Simulation summary

Calculations on rhombohedral AsClLi4 (No. 166) with WC (remark: doubtful) yield a hole effective mass (harmonic mean over directions) of 0.330 m_0. With PBEsol, we obtain for hexagonal CInTi2 (No. 194) ((11-20) biaxial strain, ε = -0.75%) a cell volume per atom of 14.5 A^3/atom. With PBEsol, we obtain for trigonal BInN2 (No. 156) (external pressure of 4 GPa) a cell volume per atom of 10.2 A^3/atom. Calculations on La2YTi3O9 (P-3m1) (at 6 GPa) with PBE yield a theoretical band gap of 0.00 eV. Calculations on AlNaO6Si2 jadeite ((001) biaxial strain, ε = +1.5%) with r²SCAN yield a hole effective mass (harmonic mean over directions) of 2.502 m_0, a strain energy E_s of 3.581 meV per atom and a mean in-plane stress σ_∥ (positive = tensile) of 3.904 GPa. With PBEsol, we obtain for monoclinic CdCoS2Sb2 (No. 6) a density of states within about 0.2 eV of the Fermi energy of 0.246 states/eV per atom. With MACE-MPA-0 (machine-learned potential), we obtain for monoclinic NiPt (No. 3) (uniaxial [001] strain of -0.8%) a cell volume per atom of 13.5 A^3/atom. Calculations on InScO3 (P3m1) with HSE06 yield a theoretical band gap of 2.43 eV. Calculations on InTe (Pnnm) with MACE-MPA-0 (machine-learned potential) yield a cell volume per atom of 33.9 A^3/atom. When InTe (Fm-3m) is measured, the volume is 29.22 Å³/atom (diffraction). Calculations on monoclinic ordered Sn0.25Si0.75O2 (No. 10) ((001) biaxial strain, ε = +0.8%) with MACE-MPA-0 (machine-learned potential) yield a strain energy E_s of 1.589 meV per atom and a mean in-plane stress σ_∥ (positive = tensile) of 3.471 GPa. With PBEsol, we obtain for an atomically thin sheet of Mo2ReS5Se a density of states within about 0.2 eV of the Fermi energy of 0.480 states/eV per atom. Calculations on tetragonal scandium tantalate (No. 115) (using the AlTaO4 cell parameters) with LDA yield a mean bond length between the Sc site and its 4 nearest neighbours of 2.015 Å. With WC, we obtain for HfZr4N5 (I4/m) a density of states within about 0.2 eV of the Fermi energy of 0.346 states/eV per atom. With PBEsol, we obtain for monoclinic ordered Sn0.75Si0.25O2 (No. 10) (external pressure of 5 GPa) a hole effective mass (harmonic mean over directions) of 1.519 m_0. With PBEsol, we obtain for cubic Cd3Na2S4 (No. 215) a formation energy from the elements of -0.70 eV atom⁻¹. Calculations on Pd3Nb2S8 (Pbam) (on the lattice of Pd3Nb2Se8) with r²SCAN yield a ⟨d_NN⟩ of 2.372 Å and an average distance from the S site to the atoms in its nearest-neighbour shell of 2.454 Å. Calculations on Mg2PdZn (P4/mmm) (-2% uniaxial strain along [110]) with LDA (remark: doubtful) yield an average v_F of 9.125 10⁵ m/s and a strain energy E_s of 2.667 meV per atom. Calculations on a sheet of Sn2Ge2Se5S3 (-2.4% biaxial strain in its plane) with LDA (remark: doubtful: the gap is so narrow that the bands may be crossed or inverted) yield a theoretical lowest direct bandgap of 0.175 eV. With GW (G₀W₀@PBE), we obtain for cubic boron arsenide (No. 216) a theoretical band gap of 1.77 eV. When BAs (F-43m) is measured, the band gap is 1.83 eV (zincblende, single crystal, UV-Vis transmission). With r2SCAN+rVV10, we obtain for trigonal B2NP (No. 164) a cell volume per atom of 10.7 A^3/atom. Calculations on cubic Li2O3 (No. 224) with LDA (remark: doubtful) yield a density of states within about 0.2 eV of the Fermi energy of 0.420 states/eV per atom. Calculations on rhombohedral Li2O6TaV (No. 146) with HSE06+D3(BJ) yield a theoretical lowest direct bandgap of 3.957 eV. With PBEsol, we obtain for CdSnO3 (R32) (remark: without LO-TO splitting) a highest-frequency Γ mode without LO–TO splitting of 614 cm⁻¹. Calculations on tetragonal Cu4Nb2TaTi (No. 99) (external pressure of 4 GPa) with SevenNet-l3i5 (machine-learned potential) yield a cell volume per atom of 14.7 A^3/atom.